DFT results

Q: What does PBE give for the LiF(001) surface (10.0 Å thin film) (remark: doubtful: it includes the strain energy of another functional's geometry)?
A: The γ_surf is 0.25 J/m2.
Experiment gives LiF (Fm-3m) a surface energy of 0.34 J/m² (single crystal).

Q: What does PBE give for the TlSe(10-10) surface [#194] (9.0 Å thin film)?
A: The calculated band gap is 0.00 eV.
Measurements on bulk TlSe (I4/mcm) find a band gap of 0.74 eV.

Q: What does SCAN give for a sheet of HfSnSeS₃?
A: The EA is 6.28 eV.

Q: What does PBE+D3(BJ) give for a sheet of VNbSe₄ [#10] (thickness 1 layer)?
A: The magnetization M is 0.20 μ_B/atom.

Task: estimate the PBE result for a neutral N vacancy defect (VN) (site 3 of 3) in HfZr₂N₃ [#164] (supercell of 36 atoms).
Answer: mean radial shift ⟨Δr⟩ of the defect's first neighbours (negative if inward) 0.065 Å and max. displacement of host atoms 0.069 Å

Q: What does PBE+D3(BJ) give for a neutral Se vacancy defect (Va(Se)) (site 2 of 4) in WMo₂VSe₈ [#187] (36-atom cell, chemical potentials of the pure elements)?
A: The energy of formation is 1.74 eV.

Q: What does r2SCAN+D3(BJ)-ATM give for a substitutional Ga impurity at the Ge site (GaGe) (next to 6 Ag and 3 Sc) in ScAgGe [#157] (substitution level 1/18) (remark: doubtful: it includes the strain energy of another functional's geometry)?
A: The energy of substitution is 0.09 eV.

Q: What does PBE give for Ti₇CN₆ [#166] (remark: doubtful: it includes the strain energy of another functional's geometry)?
A: The enthalpy of formation is -1.61 eV per atom.

Task: estimate the PBE result for In₂AlGaS₆ [#146].
Answer: orientationally averaged effective hole mass (harmonic average) 0.674 m₀ and enthalpy of mixing ΔH_mix from the R3c end members InGaS₃ and InAlS₃ 1.468 meV per atom

Task: estimate the rVV10 result for a sheet of MnNiCl₂Br₂ [#12] (thickness 1 layer).
Answer: maximum spin magnetic moment on a single atom 4.320 Bohr magnetons

Task: estimate the LDA result for the InGaAsSb(100) surface [#25] (15.3 Å thin film).
Answer: EA 4.46 eV

Task: estimate the LDA result for Ru4GeSi [Pmn21] (remark: doubtful: it includes the strain energy of another functional's geometry).
Answer: enthalpy of formation -0.24 eV per atom